## B2NP (P3m1)
GFN1-xTB (tight binding) results
calculated band gap: 1.2 eV

## cubic Li$_3$Sb, +0.8% uniaxial deformation along [110]
GLLB-SC results
calculated band gap: 1.6 eV
experiment: unstrained Li3Sb (β, Fm-3m): band gap 1.25 eV

## B1 CaS, -0.75% (001) biaxial strain
PBE0 results
calculated band gap: 4.2 eV
experiment: unstrained CaS (Fm-3m): band gap 4.4 eV

## LaB6 (Pm-3m), +3% uniaxial strain along [001]
PBE results
calculated band gap: 0.0 eV

## trigonal GaAl$_2$N$_3$ (No. 156)
GW (G0W0@PBE) results
calculated band gap: 4.3 eV
experiment: GaAl2N3 (alloy, P63mc): band gap 4.87 eV (film, optical transmittance and reflectance)

## Al3PSb2 (I-4m2), +3.38% shear strain between [001] and [100]
PBEsol results
calculated band gap: 0.7 eV

## Ti3Al (P63/mmc)
HSE06 results
calculated band gap: 0.0 eV
experiment: band gap 0 eV (metallic, no gap)

## Sr4TeS3 (Pm-3m)
HSE06+D3(BJ) results
calculated band gap: 3.0 eV

## rock-salt SrS
GW (G0W0@LDA) results
calculated band gap: 4.1 eV
experiment: band gap 4.3 eV (rock salt, indirect)

## cubic ZnS, under biaxial strain of +3% in the (001) plane, other dimensions fixed
r²SCAN results
calculated band gap: 2.4 eV
experiment: ZnS (sphalerite, F-43m): band gap 3.8 eV (p-type)

## NaNCSe (R3m)
GW (G0W0@PBE) results
calculated band gap: 5.5 eV

## TiN, +2.4% uniaxial deformation along [001]
PBE results
calculated band gap: 0.0 eV
experiment: unstrained TiN (rock-salt (B1), Fm-3m): band gap 0 eV (a metal, no gap)

## tetragonal ordered Mg$_{0.5}$Zn$_{0.5}$O (No. 123), +1.6% (110) biaxial strain
HSE06 results
calculated band gap: 3.3 eV
experiment: Mg0.5Zn0.5O (alloy): band gap 4.5 eV (film)

## NaCl-type NaBr, +2% (111) biaxial strain
HSE06@PBE results
calculated band gap: 5.1 eV
experiment: unstrained NaBr (NaCl structure, Fm-3m): band gap 7.5 eV

## hexagonal Ir$_3$Cu (No. 187)
PBE results
calculated band gap: 0.0 eV

## hexagonal WHfN$_2$ (No. 187)
RPBE results
calculated band gap: 0.0 eV